Simulation summary

Calculations on Y2C (P-3m1) with DFT-PBEsol yield a volume of 22.5 Å³/atom. As measured, Y2C (R-3m) has a volume of 22.71 Å³/atom (diffraction). With DFT-r2SCAN, we obtain for hexagonal CdSe a volume of 28.9 Å³/atom. Experimentally, it has a volume of 28.05 Å³/atom (diffraction). Calculations on Hf2V3Pt (R-3m) with r2SCAN+D3(BJ) yield a volume of 16.0 Å³/atom. Calculations on Au6LiAg (Cmmm) (-1.5% strain applied along the [010] axis) with DFT-HSE06 yield a volume of 17.1 Å³/atom. Calculations on CaAu2In (Fm-3m) with DFT-r2SCAN yield a volume of 21.4 Å³/atom. Calculations on MoBr6 (R-3) (external pressure of 8 GPa) with DFT (LDA) yield a volume of 21.7 Å³/atom. With DFT-PBEsol, we obtain for Mg2FeH6 (Fm-3m) a volume of 7.1 Å³/atom. In the lab, it shows a volume of 7.38 Å³/atom (diffraction). With PET-MAD-S 1.6 (machine-learned potential), we obtain for BaGaAlSe4 (P4/nbm) a volume of 29.3 Å³/atom. Calculations on Ag4Au2In (Cm) with vdW-DF2 yield a volume of 21.2 Å³/atom. Calculations on GaAlTeS (P3m1) (ε_biax = -0.8% in the (0001) plane) with DFT (LDA) yield a volume of 24.7 Å³/atom. With DFT-HSE06, we obtain for Cs3Br2I (P-3m1) a volume of 52.8 Å³/atom. Calculations on ZrP2O6F2 (P-3m1) with SevenNet-0+D3(BJ) (machine-learned potential) yield a volume of 13.7 Å³/atom. Calculations on Ti2SiGe (Amm2) with DFT-PBEsol yield a volume of 15.0 Å³/atom. With SCAN, we obtain for Hf2Zr3NbN6 (P-62m) a volume of 11.6 Å³/atom. With DFT-r2SCAN, we obtain for Al3GaO4 (P1) (-1.2% strain applied along the [001] axis) a volume of 14.7 Å³/atom. Calculations on LaAuZn2Al (Imm2) with r2SCAN+D3(BJ) yield a volume of 19.9 Å³/atom. Calculations on CdGa4P4Se (R3m) with DFT-HSE06 yield a volume of 21.8 Å³/atom. Calculations on BaSrPdGa (R3m) (external pressure of 6 GPa) with PET-OMAD-S (machine-learned potential) yield a volume of 24.6 Å³/atom. With vdW-DF2, we obtain for NiAs-type TiS (-2.4% strain applied along the [1-100] axis) a volume of 16.1 Å³/atom. As measured, unstrained TiS (P63/mmc) has a volume of 15.18 Å³/atom (diffraction). Calculations on ZrW2S5Se (Cm) (ε_biax = +2.25% in the (001) plane) with rev-vdW-DF2 yield a volume of 20.8 Å³/atom. Calculations on PtNiGeSi (Pmc21) with r2SCAN+rVV10 yield a volume of 14.1 Å³/atom. With BEEF-vdW, we obtain for NbS2 (R-3m) (external pressure of 1.5 GPa) a volume of 19.9 Å³/atom. Calculations on Ba2Fe2OSe2F2 (I4/mmm) with DFT-HSE06 yield a volume of 19.4 Å³/atom. Experimentally, Ba2Fe2OSe2F2 (I4/mmm) has a volume of 19.08 Å³/atom (293 K, diffraction). With DFT-r2SCAN, we obtain for V3O4 (I4/mmm) (remark: doubtful) a volume of 9.8 Å³/atom.